First-principles data

Task: estimate the PBE result for ordered In<sub>0.5</sub>Al<sub>0.5</sub>O in R3m (pressure: 4.5 GPa).
Answer: density of states within about 0.2 eV of the Fermi level 0.064 states/eV per atom

Task: estimate the PBE+D3(BJ) result for ordered W<sub>0.25</sub>Mo<sub>0.75</sub>S<sub>2</sub> in P-6m2 (+1.5% [11-20] uniaxial strain, lateral dimensions fixed) (remark: doubtful).
Answer: electron effective mass 0.63 electron masses

Task: estimate the PET-OMat-S (machine-learned potential) result for MnFePd<sub>3</sub>Ni<sub>3</sub> in P-4m2 (under biaxial strain of -0.5% in the (001) plane).
Answer: energy relative to the unstrained cell 0.429 meV/atom and mean in-plane stress, positive in tension -1.070 GPa

Task: estimate the PBEsol result for Zn4SeS3 in P-43m (remark: doubtful: two programs disagree under PBEsol).
Answer: long-wavelength refractive index (mean over directions) 2.527

Task: estimate the r2SCAN+rVV10 result for Ti<sub>2</sub>CTe<sub>2</sub> in I4/mmm.
Answer: lowest optical phonon at the zone centre (negative if imaginary) 98.71 cm⁻¹

Q: What does SCAN give for TiTa<sub>2</sub>Si<sub>6</sub> in C222 (remark: doubtful: it includes the strain energy of another functional's geometry)?
A: The formation energy is -0.46 eV per atom.

Task: estimate the LDA result for Ga<sub>2</sub>AlAs<sub>3</sub> in P3m1.
Answer: density 4.870 g/cm³, mean distance to the nearest neighbour 2.432 Å, lattice constant a 3.977 Å, lattice constant c 9.738 Å and mean distance from the As site to its 4 nearest neighbours 2.435 Å

Q: What does PET-OMat-S+D3(BJ) (machine-learned potential) give for ordered Sc<sub>0.5</sub>In<sub>0.5</sub>N in P-4m2?
A: The elastic constant C44 is 56.22 GPa, the Poisson's ratio (Hill average) is 0.349, the longitudinal speed of sound in a polycrystal is 6.070 km/s, the transverse speed of sound in a polycrystal is 2.926 km/s and the elastic Debye temperature is 396.8 K.

Task: estimate the PBEsol result for SrNb<sub>2</sub>O<sub>6</sub> in P4/mmm (under biaxial strain of +2.25% in the (001) plane).
Answer: energy relative to the unstrained cell 16.34 meV/atom and mean in-plane stress, positive in tension 8.563 GPa

Task: estimate the LDA result for ScGa<sub>2</sub>AlO<sub>6</sub> in R-3 (R-3 atomic arrangement with 0% mixed pairs) (remark: doubtful: it includes the strain energy of another functional's geometry).
Answer: energy relative to the R3 order 4.555 meV/atom

Q: What does PW91 give for GeSn5N8 in F-43m?
A: The volume is 13.1 Å³ per atom.

Q: What does r2SCAN+rVV10 give for NbPt<sub>2</sub>Se<sub>6</sub> in C2/m (remark: doubtful: it includes the strain energy of another functional's geometry)?
A: The formation energy is -0.50 eV per atom.

Q: What does PET-OMat-S (machine-learned potential) give for SnVN2 in R-3m?
A: The formation energy is -0.15 eV per atom.

Task: estimate the PET-OMAD-S (machine-learned potential) result for TiSnS<sub>4</sub> in Imma.
Answer: volume 21.1 Å³ per atom

Task: estimate the EAM (force field) result for Fe<sub>2</sub>Co<sub>3</sub>Pd<sub>3</sub> in P4mm (remark: without LO-TO splitting).
Answer: highest zone-center phonon 280 cm⁻¹

Experimentally, GeS (Pnma) has a smallest direct gap of 1.59 eV (single crystal, 295 K, photoreflectance).
Q: What does rev-vdW-DF2 give for GeS in P6<sub>3</sub>mc?
A: The calculated smallest direct gap is 1.385 eV.

Q: What does PBE+D3(BJ) give for Ga2TeSe in R3m (at 2 GPa) (remark: without LO-TO splitting)?
A: The highest zone-center phonon is 298 cm⁻¹.

Q: What does r2SCAN give for BeCd2S2Se in P3m1?
A: The hole mass (harmonic mean over directions) is 0.387 m_e.

Q: What does AM05 give for MnCoNi2 in Pmmm (+1% uniaxial strain along [001])?
A: The magnetic moment is 0.00 μB per atom.

Q: What does PBE give for a sheet of Mn<sub>2</sub>SbPSe<sub>6</sub> (remark: not the ground state)?
A: The magnetic moment is 0.81 μB per atom.

Q: What does PBEsol give for Ti5C2N3 in R-3m?
A: The formation energy is -1.56 eV per atom.

Q: What does SevenNet-0+D3(BJ) (machine-learned potential) give for TaNbSb2 in Imm2 (remark: doubtful: it relaxed to a cell whose proportions differ from the given one's by over 8%)?
A: The lowest optical phonon at the zone centre (negative if imaginary) is 74.11 cm⁻¹.

Task: estimate the r2SCAN result for bcc Cs (-2.4% [001] uniaxial strain, lateral dimensions fixed).
Answer: density of states within about 0.2 eV of the Fermi level 1.183 states/eV per atom and mean Fermi velocity 6.089 10⁵ m/s

Q: What does PBE give for a sheet of Ga2SeTe2?
A: The work function is 5.14 eV.